formula; symmetry; case; experiment; method; remark; result
NaSr3RuO6; R-3c; -; -; HSE06; -; computed energy gap 2.93 eV
alpha-Cu3V2O8; P-1; -; volume = 11.98 Å³/atom (diffraction); r2SCAN+U; -; V/N 11.9 Å³/atom
Sr3ScTiO6; R-3c; -; -; r2SCAN; -; "density 4.95 g/cm^3; energy of cohesion 6.11 eV atom⁻¹"
Cu3NiS5; Cmcm; -; -; r2SCAN+rVV10; -; "maximum on-site magnetic moment 1.18 μ_B; Js 0.00 T; absolute spin polarisation at the Fermi level 0.00 %; energy gain of the FM state over the most stable alternative spin configuration -43.4 meV per magnetic atom"
LaThMo2O7; Imma; -; -; r2SCAN+U; -; bulk modulus 190 GPa
SrAl3Ge2; P-6m2; -; -; r2SCAN; -; formation enthalpy -0.21 eV atom⁻¹
TaMnAl; Cmcm; (110) surface; -; r2SCAN; -; E_surf 2.47 J/m²
BiTiSiO5; P-1; -; -; r2SCAN+U+rVV10; -; computed direct band gap 1.69 eV
(01-11) BaInBi surface; P3m1; -; -; r2SCAN+rVV10; may be polar; E_surf 0.53 J/m²
CoAlB3O7(OH); P2_1/m; -; -; r2SCAN; -; formation enthalpy -2.23 eV atom⁻¹
ScNi3; Pm-3m; -; -; r2SCAN+rVV10; -; formation enthalpy -0.36 eV atom⁻¹
La3V4O12; I4/mmm; -; -; r2SCAN; -; net magnetization 0.00 μB per atom